Calculations on RaTe2 [C2/c, monoclinic] with r2SCAN meta-GGA yield a volume of 44.4 Å³ per atom. Calculations on RbAuSe [Cmcm, orthorhombic] with r2SCAN meta-GGA yield a volume of 33.0 Å³ per atom. As measured, it has a volume of 31.76 Å³/atom (diffraction). Calculations on Ba(OH)I [Pnma, orthorhombic] with r2SCAN+rVV10 yield a volume of 24.6 Å³ per atom. Calculations on NaHoO2 [R-3m, rhombohedral] with r2SCAN meta-GGA yield a formation energy of -3.09 eV per atom. Calculations on La3Cd2Al7 [R-3m, rhombohedral] with r2SCAN meta-GGA yield an energy above competing phases of 37 meV/atom. With r2SCAN meta-GGA, we obtain for YScS3 [Pnma, orthorhombic] (remark: the crystal is unstable) an energy to give off solid S of 1.90 eV per S atom. With G0W0 from r2SCAN, we obtain for LuHfTaO6 [C2/c, monoclinic] (start: r²SCAN) a least direct gap by G0W0 from r2SCAN of 6.21 eV and an excess of the least direct gap over the band gap by G0W0 from r2SCAN of 0.04 eV. Calculations on V2BO4 [F-43m, cubic] with DFT (PBE) yield a magnetic moment of 0.14 μB per atom. Calculations on Rb4Sn9 [I4mm] with r2SCAN meta-GGA yield a density of 4.28 g/cm³ and a cohesive energy of 2.74 eV/atom. Calculations on Na2MoTcO6 [I4/m, tetragonal] with r2SCAN meta-GGA yield a volume of 11.3 Å³ per atom. With DFT (PBE), we obtain for O3-LiVO2 a largest atomic moment of 1.23 μB, a magnetisation of 0.00 T, a size of the spin polarisation at Fermi level of 0.0 % and a lead of parallel spins over the best other order of -120 meV per magnetic atom. With r2SCAN+U, we obtain for MnRuO4 [P21/c] a largest altermagnetic splitting of 0.46 eV, a mean altermagnetic splitting of 0.087 eV and a lead of the best altermagnetic order over the best other of 7.6 meV per magnetic atom. With r2SCAN+rVV10, we obtain for Mn2SeS [I-42d, tetragonal] a density of 4.05 g/cm³, an energy above competing phases of 14 meV/atom and a cohesive energy of 4.18 eV/atom. With DFT (PBE), we obtain for Hf(CN2)2 [Pn-3m] a formation energy of -0.41 eV per atom. Calculations on PdIn4Br4 [P-43m, cubic] with HSE06 hybrid DFT yield a computed least direct gap of 1.40 eV. Calculations on CaHfSiO5 [C2/c] with DFT (PBE) yield a magnetic moment of 0.00 μB per atom.